Simulation summary

Q: What does PET-OMat-S (machine-learned potential) give for Sr5Se4Te [Immm] (+3.6% uniaxial strain along [001])?
A: The mean atomic volume is 33.2 Å3/atom.

Task: estimate the HSE06 hybrid DFT result for tetragonal Rb2TaSI5 [#107] (using the Rb2TaSBr5 cell parameters).
Answer: calculated E_gap 1.40 eV

Q: What does DFT (PBEsol) give for Nb2Ti2CN [Pm] (remark: doubtful: it relaxed to a cell whose proportions differ from the given one's by over 8%)?
A: The electrical resistivity at 300 K is 47.9 uOhm cm.

Q: What does DD-RSH-CAM give for trigonal ordered Ga0.5Al0.5As [#156]?
A: The calculated minimum vertical band gap is 1.609 eV.

Q: What does r2SCAN meta-GGA give for trigonal Fe7Al2 [#164] (ε_biax = +3.6% in the (0001) plane)?
A: The mean atomic volume is 12.8 Å3/atom.

Q: What does AFQMC give for trigonal CaCu2S2 [#164]?
A: The cohesion energy is 4.063 eV/atom.

Q: What does r2SCAN meta-GGA give for SrYO4 [Cm]?
A: The bulk modulus B is 88 GPa.

Task: estimate the r2SCAN+rVV10 result for monoclinic Pd2InF8 [#12].
Answer: lattice parameter a 8.913 Å, unit cell dimension b 6.846 Å, lattice constant c 4.870 Å, mass per unit volume 5.470 g cm⁻³, average nearest-neighbor distance 1.970 Å and lattice parameter β (conventional cell) 101.5 °

Task: estimate the optB88-vdW result for TiPtNiAl [F-43m].
Answer: mean atomic volume 14.2 Å3/atom

Task: estimate the DFT (PBEsol) result for monoclinic PbSn2ZnSeS3 [#8].
Answer: average electron effective mass 0.25 m0

Task: estimate the OFR2 result for rhombohedral Nb2Mn3Si [#166].
Answer: calculated E_gap 0.00 eV

Task: estimate the DFT (PBEsol) result for trigonal Ga4P2AsSb [#156].
Answer: enthalpy of formation -0.25 eV/atom

Q: What does DFT (PBEsol) give for tetragonal IrRhPt10 [#139]?
A: The mean atomic volume is 14.8 Å3/atom.

Q: What does rVV10 give for trigonal Nb2SnSSe5 [#156]?
A: The mean atomic volume is 23.7 Å3/atom.

Q: What does DFT (PBEsol) give for monoclinic Pb3C2Ge [#8]?
A: The mean atomic volume is 22.3 Å3/atom.

Task: estimate the BEEF-vdW result for orthorhombic MnIr2 [#65].
Answer: calculated E_gap 0.00 eV

Q: What does Stillinger-Weber (force field) give for monoclinic CdHgZn2Te3Se [#8]?
A: The shear modulus (VRH average) is 20.82 GPa, the Hill-averaged Young's modulus is 55.17 GPa, the ω_max(Γ) of the simulation cell is 289.8 1/cm, the energy relative to the composition-weighted average of CdHgZn2Se4 and CdHgZn2Te4 in their P-42m forms is 8.391 meV per atom, the polycrystalline Poisson's ratio ν (Hill average) is 0.325 and the longitudinal wave speed cL in a polycrystal is 3.547 km s⁻¹.

Q: What does r2SCAN meta-GGA give for tetragonal MoV4 [#87] (using the MoFe4 cell parameters) (remark: without LO-TO splitting)?
A: The highest-frequency Γ mode without LO–TO splitting is 321 1/cm.

Task: estimate the r2SCAN+D4 result for monoclinic ordered InSb0.25P0.75 [#8].
Answer: enthalpy of formation -0.28 eV/atom

Task: estimate the r2SCAN+D3(BJ) result for rhombohedral CdHg3ZnS5 [#160] (at 1 GPa).
Answer: calculated E_gap 0.38 eV

Q: What does r2SCAN+D3(BJ) give for triclinic WSCl4 [#2]?
A: The mean atomic volume is 25.9 Å3/atom.
Measurements on WSCl4 (P-1) find a volume of 26.27 Å³/atom (diffraction).

Task: estimate the SevenNet-l3i5 (machine-learned potential) result for HfNbF6 [Fm-3m] (remark: without LO-TO splitting).
Answer: highest-frequency Γ mode without LO–TO splitting 561 1/cm

Q: What does DFT (PBEsol) give for tetragonal In2GaP2Sb [#119] (at 2 GPa)?
A: The mean atomic volume is 25.4 Å3/atom.

Task: estimate the mBEEF result for rhombohedral KRuSe2 [#160].
Answer: N(E) within ~0.2 eV of EF 0.905 states/eV per atom and average Fermi velocity 1.931 10⁵ m/s